Calculated properties

1. Mg2CdSe3 [Cc]: r2SCAN calculated smallest direct gap 2.466 eV
2. zirconium diselenide [R3̄m, no. 166], two-dimensional structure, 1 layer: TASK ionization potential 6.1 eV [experimental value: ZrSe2 (P-3m1): ionisation energy = 6.12 eV (single crystal, (001) face, photoemission)]
3. (101̄0)-oriented LaPdHg surface [P6̄2m, no. 189], 13.4 Å film: HSE06 (remark: doubtful: it includes the strain energy of another functional's geometry) surface energy 1.1 J/m²
4. (010)-oriented MgHg₂Te₃ surface [Cc, no. 9], 20.6 Å film: PBEsol ionization potential 5.1 eV
5. SrLa2Cu4Ag2 [Amm2]: PET-OMAD-S (machine-learned potential) (remark: doubtful: it relaxed to a cell whose proportions differ from the given one's by over 8%) formation energy -0.1 eV per atom
6. InGaSe₂ [P6̄m2, no. 187]: r2SCAN+D3(BJ) calculated widest gap near the Fermi level 0.908 eV, calculated gap between filled and empty levels 0.908 eV
7. RuFeCoGa [F-43m]: PET-OMat-S (machine-learned potential) bulk modulus 185 GPa
8. ZrS3 [P21/m], sheet, 2 layers: r2SCAN+D3(BJ) calculated band gap 1.5 eV [experimental value: bulk ZrS3 (ZrSe3 type, P21/m): optical gap = 2.08 eV (single crystal, indirect exciton gap, E perpendicular to b, optical absorption)]